Benchmark for C6H4BrNO (P21)

Volume. Calculations give 11.87 Å³/atom with r²SCAN+D3(BJ), 12.69 Å³/atom with HSE06+D3, 12.04 Å³/atom with r²SCAN+D4, 11.7 Å³/atom with rVV10, 12.05 Å³/atom with r²SCAN+D3(BJ)-ATM and 12.28 Å³/atom with optPBE-vdW. In the lab it is 11.84 Å³/atom (100 K, diffraction).